Simulation summary

Formula	Space group	System	Theory	Remark	Result	expt.
TiPbBr6	R3	-	PBE+D3(BJ)	-	cell parameter a 7.046 Å; lattice constant c 17.70 Å; theoretical density 4.807 g/cm³; ⟨dNN⟩ 2.582 Å; average interlayer distance d 5.901 Å	-
NbZrN2	P-6m2	(11-20) slab, 4.6 Å film	GGA-PBEsol	-	work function 3.70 eV	-
zinc blende CdTe	-	-	PET-MAD-S 1.6 (machine-learned potential)	-	mean atomic volume 35.2 Å3/atom	volume 34.01 Å³/atom (diffraction)
BiSbSeTe2	R3m	-	PBEsol+D3(BJ)	doubtful: the gap is so narrow that the bands may be crossed or inverted	computed band gap Eg 0.13 eV	-